First-principles data

Q: What does BLYP give for cubic WRu3 (space group Pm-3m)?
A: The average volume per atom is 15.0 Å3/atom.

Task: estimate the SCAN result for HfSiC2 (space group P3m1).
Answer: average volume per atom 13.0 Å3/atom

Task: estimate the vdW-DF-C09 result for hexagonal B2NP (space group P-6m2).
Answer: second-order elastic constant C44 17.22 GPa and νH 0.281

Q: What does PBEsol give for cubic potassium niobium oxide (+2.25% biaxial strain in the (001) plane)?
A: The average volume per atom is 13.1 Å3/atom.
In experiments on unstrained KNbO3 (P4mm), the volume is 12.98 Å³/atom (diffraction).

Q: What does PBEsol give for orthorhombic Ru3PtPdNi (space group Pmm2)?
A: The average volume per atom is 13.4 Å3/atom.

Task: estimate the vdW-DF2 result for Ca2Hf2SiCl5 (space group Immm) (remark: without LO-TO splitting).
Answer: highest phonon wavenumber at q = 0 (without LO–TO splitting) 432 cm-1

Q: What does PW91 give for a nanosheet of AgP2BiSe6?
A: The theoretical bandgap energy is 1.42 eV.

Q: What does PBE give for cubic Ti5SiN8 (space group F-43m)?
A: The hole eff. mass (directional harmonic avg.) is 0.621 m_e.

Q: What does WC give for simple cubic tin?
A: The average volume per atom is 27.8 Å3/atom.
Experiment gives Sn (I41/amd) a volume of 27.05 Å³/atom (diffraction).

Task: estimate the MACE-MPA-0+D3(BJ) (machine-learned potential) result for hexagonal Sc2ZnSnO6 (space group P-6m2).
Answer: formation energy per atom -2.55 eV per atom

Q: What does vdW-DF-C09 give for monoclinic Na2H2OS (space group Pm)?
A: The formation energy per atom is -1.16 eV per atom.

Task: estimate the RPBE+U result for trigonal CdMgSSe (space group P3m1).
Answer: average volume per atom 27.3 Å3/atom

Q: What does PBEsol give for tetragonal FeCo3PdNi3 (space group P-4m2) (+1.2% uniaxial strain along [001])?
A: The net magnetization is 1.22 μ_B/atom.

Q: What does optB88-vdW give for costibite CoSbS (space group Pmn21)?
A: The electronic DOS in a window of about ±0.2 eV centered on the Fermi energy is 0.181 states/eV per atom.

Q: What does r2SCAN give for hexagonal Zr4Al3C6 (space group P6_3/mmc) (at 10 GPa)?
A: The average volume per atom is 11.8 Å3/atom.

Task: estimate the PBE result for tetragonal ordered GaP0.5As0.5 (space group P-4m2) (+2.25% shear strain between [110] and [001]) (remark: without LO-TO splitting).
Answer: highest phonon wavenumber at q = 0 (without LO–TO splitting) 348 cm-1

Task: estimate the rev-vdW-DF2 result for trigonal molybdenum sulfide selenide (space group P-3m1) (+1.6% biaxial strain in the (0001) plane).
Answer: CBM effective mass 0.60 m_e

Q: What does LDA+SOC give for a nanosheet of ordered GeSe0.5Te0.5?
A: The hole eff. mass (directional harmonic avg.) is 0.234 m_e.

Q: What does PBEsol give for trigonal Zn2AsBr (space group P3m1)?
A: The D_calc is 4.763 g cm⁻³, the average nearest-neighbor distance is 2.433 angstrom, the lattice parameter a is 4.103 angstrom, the c is 6.830 angstrom and the average first-shell bond length around the Zn site is 2.496 angstrom.

Task: estimate the PBE result for LuGa2AlO6 (space group Cm).
Answer: CBM effective mass 0.33 m_e

Task: estimate the HSE06@PBE result for cinnabar-type mercuric telluride.
Answer: theoretical bandgap energy 0.70 eV
In experiments on HgTe (zincblende, F-43m), the band gap is 0.0 eV (298 K, zero-gap, direct).

Task: estimate the PBE+D3(BJ) result for rock-salt lithium chloride (-1% biaxial strain in the (001) plane).
Answer: lowest zone-centre optic mode frequency (negative when imaginary) 205.0 cm-1

Q: What does PBEsol give for La2PtAu (space group Amm2)?
A: The electronic DOS in a window of about ±0.2 eV centered on the Fermi energy is 0.816 states/eV per atom.

Q: What does PBEsol give for willemite-II silicon nitride (space group I-43d)?
A: The theoretical bandgap energy is 3.95 eV.
As measured, Si3N4 (amorphous) has a band gap of 4.8 eV (photoelectron spectroscopy).